Simulation summary

formula	space group	system	functional	result	expt.
WMo2Se4Te2	P-6m2	-	HSE06+D3(BJ)	calculated smallest direct gap 0.847 eV	-
SrMg2Te3	P-3m1	-	HSE12s	calculated smallest direct gap 2.335 eV; median of the energy distribution of optical transitions 5.154 eV	-
HfGeO4 (hafnium germanate)	Cmmm	-	GW (G0W0 from LDA)	calculated smallest direct gap 3.595 eV	-
BSb (boron antimonide)	P4_2/mnm	under +3.6% shear between [110] and [001]	SOGGA11-X	calculated smallest direct gap 2.913 eV	-
LaGaO3	Imma	-	DFT-HSE06	calculated smallest direct gap 5.345 eV	LaGaO3 (Pnma): band gap = 4.4 eV
HfZr2TiO8	C222	+3% biaxial strain in the (010) plane, other dimensions held	evGW@r2SCAN	calculated smallest direct gap 5.562 eV	-
Cu2CdSiSe2Te2	Fmm2	(100)-plane biaxial strain: -0.75%	DFT-PBEsol	calculated smallest direct gap 0.195 eV	-
ordered CdS0.25Se0.5Te0.25	P-4m2	under uniaxial strain of +1% in the [001] direction, other dimensions fixed	DFT-r2SCAN	calculated smallest direct gap 0.890 eV	-